At the DFT (LDA) level, V substituting for Ti (next to 6 N) in Ti2Nb2CN3 [Pmmm] (1 in 8) shows a density of states within about 0.4 eV of the Fermi energy of 0.444 states/eV per atom, a DOS spin polarization near EF of 4.64 %, a net spin magnetization integrated over the cell of 0.961 μB and a maximum atom-resolved spin moment of 0.770 μB.
According to PBE+D3(BJ), neutral antisite phosphorus on the indium sublattice in AlInPSb [#25] (supercell size: 32 atoms, reference: pure elements) (remark: doubtful: it includes the strain energy of another functional's geometry) has a defect formation enthalpy ΔHf of 1.6 eV.
At the DFT-r2SCAN level, GeO8SiSn2 [#71] (remark: doubtful: it includes the strain energy of another functional's geometry) shows an enthalpy of formation of -2.1 eV/atom.
According to PBE+D3, Ga2PSb(100) [#31] (d_slab = 8.3 Å) has an E_vac − E_VBM of 5.0 eV.
At the HSE06@PBE level, the (001) surface of clinopyroxene MgGeO3 [C2/c] (7.6 Å film) shows an E_vac − E_VBM of 7.9 eV.
At the DFT-PBE level, hexagonal nickel(II) telluride (biaxially strained by +0.5% in the (0001) plane) shows a density of states within about 0.4 eV of the Fermi energy of 0.648 states/eV per atom.
According to DFT-r2SCAN, B4 magnesium selenide(11-20) (d_slab = 8.4 Å) has an E_vac − E_VBM of 6.6 eV.
According to DFT-PBE, a neutral P vacancy in In4PAsSb2 [R3m] (32-atom cell, from the pure elements) (remark: doubtful: it includes the strain energy of another functional's geometry) has a defect formation enthalpy ΔHf of 1.2 eV.
According to BLYP, V4Co2Ni2SiGe3 [Fmm2] has a magnetization M of 0.2 μB/atom.
According to DFT-PBEsol, F substituting for O in RhO2 [P42/mnm] (1 in 16) (remark: doubtful: it includes the strain energy of another functional's geometry) has a substitution energy E_sub of -0.5 eV.
At the DFT (LDA) level, a 2D form of Sb2SnTe4 [#166] (number of layers: 2) shows a calculated smallest direct gap of 0.276 eV.
According to r2SCAN+D3(BJ), arsenic on the oxygen site (site 3 of 3) in tantalum(V) oxide [#65] (1-in-20 replacement) (remark: doubtful: it includes the strain energy of another functional's geometry) has a substitution energy E_sub of 7.0 eV.
At the DFT-PBE level, Co2GeNiSi [#156] (remark: doubtful: it includes the strain energy of another functional's geometry) shows an enthalpy of formation of -0.3 eV/atom.
According to DFT-PBEsol, the (0001) facet of WPb2 intermetallic [#180] (d_slab = 10.1 Å) has a work function Φ of 4.2 eV.
At the DFT-PBEsol level, indium on the chromium site in niobium molybdenum chromium nitride NbMo2CrN4 [#187] (1-in-4 replacement) shows a substitution energy E_sub of 3.6 eV.
According to PBE+D3, a 2D form of α-stannous oxide [#129] (number of layers: 3) has an electron affinity (EA) of 3.6 eV. Measurements on SnO (P4/nmm) find an electron affinity of 3.8 eV (printed film about 4 nm thick, UPS).
At the HSE06@PBE level, a 2D form of 3R-tungsten disulphide [#160] (number of layers: 3) shows a calculated smallest direct gap of 2.308 eV. As measured, bulk WS2 (3R, R3m) has a smallest direct gap of 2.06 eV (77 K, A exciton transition energy, exciton binding not added).
According to DFT-r2SCAN, oxygen on the nitrogen site (site 3 of 4) in scandium aluminum nitride Sc5Al2N7 [#166] (with 4.76% oxygen) has a calculated maximum bandgap in the neighbourhood of the Fermi energy of 0.813 eV and a calculated occupied-unoccupied gap of 0.000 eV.
According to DFT-PBE, the (11-20) surface of ScGaO3 [R-3] (7.8 Å film) has an electron affinity (EA) of 3.5 eV.
According to r2SCAN+D3(BJ), a neutral molybdenum-site vacancy (next to 6 S) in MoS3SeW [#156] (supercell size: 36 atoms, reference: pure elements) has a defect formation enthalpy ΔHf of 7.1 eV.
According to MACE-MPA-0 (machine-learned potential), GeO3SSi [#1] has a polycrystalline shear modulus in the Voigt-Reuss-Hill approximation of 23.92 GPa, a Hill-averaged Young's modulus of 56.77 GPa, a maximum zone-centre phonon frequency ω_max of the modelled cell of 910.5 1/cm, an excess enthalpy over a mechanical mixture of I-4 GeSiO4 and I-4 GeSiS4 of 47.43 meV atom⁻¹, a Poisson's ratio (Hill) of 0.186 and a polycrystalline longitudinal sound velocity of 4.666 km/s.
According to DFT-PBE, Hg3S2Se [Cm] has an atomic volume of 28 Å³/atom.
At the DFT-HSE06 level, the zinc cadmium oxide Zn3CdO4 [#215] shows a calculated band gap of 1.8 eV. Experimentally, Zn3CdO4 (alloy, P63mc) has a band gap of 2.46 eV (film, near-band-edge luminescence).
According to HSE03, a 2D form of thallous oxide [#166] (layer number N = 1) has an electron affinity (EA) of 3.8 eV.